Simulation summary

formula  space group  case  functional  remark  net magnetic moment [μB/atom]  measured
Fe2Co2Ni  I4mm  -  PBEsol  -  1.8  -
Hf4CrN5  I4/m  -  MS2  doubtful: the cells may be in different spin or electronic states, so their differences needn't come from the stated change  0.2  -
Fe4N  P-43m  -  r2SCAN  -  2.1  Fe4N (Pm-3m): saturation moment per atom 1.78 μB (0 K, absolute saturation)
FeMn3Zn4  P4/mmm  +3% biaxial strain in the (001) plane  PBEsol  -  1.3  -
Zn3TlCrO6  R3m  -  PBE+U  -  0.3  -
EuBi3  P4/mmm  +0.75% biaxial strain in the (001) plane  WC  -  0.0  -
gamma-Ni  -  spins ferromagnetic  PBEsol  -  0.6  Ni (Fm-3m): saturation moment per atom 0.62 μB (0 K)
TiV2NbO8  Pmmm  at 20 GPa  PBEsol  -  0.2  -
FeClBr  -  two-dimensional (2D) nanosheet  PBE  -  1.3  -
CuGaO2  P3m1  -  PBE  -  0.0  -
fcc CrH2  -  -  PBE  not the ground state; doubtful  0.3  -
Fe  Im-3m  started as Fmmm  r2SCAN  -  2.6  saturation moment per atom 2.2 μB (bcc)
Sc5NiN6  P-3m1  -  r2SCAN  -  0.1  -
YFeF6  P42/m  -  PBE+U  -  0.6  -
Hf2TiMoO8  P2/m  -  PBE  -  0.2  -
KLaCr2O6  P4/mmm  at 2 GPa  LDA  -  0.4  -
MnO2  Fd-3m  -  revTPSS  not the ground state  1.0  -
La2NiSnO6  Fm-3m  at 10 GPa  PBEsol+U  -  0.2  -
CrSnNbO6  R3  -  PBE+U  -  0.1  -
ZrCr2MoN4  P3m1  P3m1 order with 12% unlike pairs  LDA  not the ground state  0.0  -
distorted inverse spinel LiCuVO4  -  -  r2SCAN  -  0.1  saturation moment per atom 0.1643 μB (single crystal, in a saturating field, along c, 1.3 K, pulsed-field magnetisation)
HfTi2VO8  Cm  -  LDA+U  -  0.1  -
MnGeS2  C2/m  -  r2SCAN  -  0.0  -
La4FeCo3Si4  I-42m  -  PW91  -  0.0  -
Li2NiW2O8  P-1  -  PBE+U  -  0.0  -
TiTaO4  P-421m  -  SCAN  -  0.2  -
MoFeCo  Cmcm  -  PBE  -  0.6  -
Ti3VO8  Cm  -3% biaxial strain in the (001) plane  r2SCAN  -  0.1  -
GdGa2AlO6  R3  -  HSE06  -  0.7  -
WVS4  P-6m2  on the lattice of WMoS4  HSE06  -  0.2  -
Cs2MnS2  Ibam  +1.5% uniaxial strain along [001], other dimensions held  WC  -  1.0  -
TaNbCo4  P-6m2  -  PBE  -  0.3  -